Simulation summary

- bromoform (CHBr$_3$) in No. 173, at 8 GPa: HSE06+BSE E$_b$^exc of the direct-exciton ground state 0.714 eV, index of refraction n at a wavelength of 589 nm accounting for electron-hole attraction 2.325
- nitrogen in No. 71: r2SCANh theoretical E$_g$ (direct) 9.210 eV, optical transition energy (median) 13.22 eV; vs expt.: N2 (Pa-3): optical gap 8.5 eV (film, 6 K, VUV absorption)
- Ni$_2$Cu$_4$Al in No. 160, -2.4% isotropic strain within the (0001) plane: OFR2 magnetization M 0.05 μ_B/atom
- gamma-Cu$_3$Sn in No. 225, at 16 GPa: PBEsol+D3(BJ) electronic density of states near the Fermi level (within about 0.2 eV) 0.188 states/eV per atom, average electron speed at the Fermi level 13.46 10⁵ m/s